With r2SCAN, we obtain for monoclinic Rb₅Au₄ [P2₁/c, #14] a N_5d(E_F) of Au in states/(eV·Au atom) of 0.015.
Calculations on monoclinic CaAl₂SiO₆ [P2/c, #13] with r2SCAN yield a formation energy relative to the convex hull of 21 meV/atom, an atomization energy per atom of 6.39 eV per atom and a mass per unit volume of 3.43 g/cm³. As measured, CaAl2SiO6 (kushiroite, C2/c) has a density of 3.4 g/cm³.
Calculations on orthorhombic SrAuIn₂ [Cmcm, #63] with r2SCAN yield a heat of formation of -0.64 eV per atom.
Calculations on C10H12CdN4O4 [P-1] with r2SCAN+rVV10 yield an average volume per atom of 10.1 Å³ per atom. As measured, it has a volume of 10.88 Å³/atom (298 K, diffraction).
With r2SCAN, we obtain for Sr3Ir7Zn2 [R-3m] a DOS at the Fermi level of 0.65 per eV per atom.
With r2SCAN+rVV10, we obtain for triclinic C₁₈H₃₀F₂O₂P₂ [P1̄, #2] a formation energy relative to the convex hull of 159 meV/atom, an atomization energy per atom of 4.40 eV per atom and a mass per unit volume of 1.38 g/cm³.
With r2SCAN, we obtain for Nb3Ir2In3 [P-62m] an In quadrupolar coupling constant C_Q (absolute value) of 212 MHz and a maximum indium nuclear quadrupole resonance (NQR) frequency of 34.5 MHz.
Calculations on orthorhombic La₁₁Zn₄In₉ [Cmmm, #65] with r2SCAN yield a mean atoms-in-molecules (AIM) basin volume for La of 25.9 Å3, a mean atoms-in-molecules (AIM) basin volume for Zn of 23.7 Å3 and a mean atoms-in-molecules (AIM) basin volume for In of 34.0 Å3.
Calculations on monoclinic Li₂Sn₅Cl₁₂ [C2/m, #12] with r2SCAN+rVV10 yield an average Bader charge of Li of 0.91 e, an average Bader charge of Sn of 1.36 e and an average Bader charge of Cl of -0.72 e.
With r2SCAN, we obtain for orthorhombic KSO₃Cl [Pnma, #62] a heat of formation of -1.61 eV per atom.
With r2SCAN+rVV10, we obtain for monoclinic La₆P₂NSe₃ [C2/m, #12] a maximum ρλ over the transport axes of 29.3 ×10⁻¹⁶ Ω m².
Calculations on BaMg2F8 [C2/m] with r2SCAN yield a pressure coefficient of the band gap dE_g/dP of 13.6 meV/GPa, a calculated derivative of the band gap with respect to ln V of -1.04 eV, a calculated slope of the minimum direct gap vs. ln(V/V_0) of -1.13 eV and a bulk modulus of 76.2 GPa.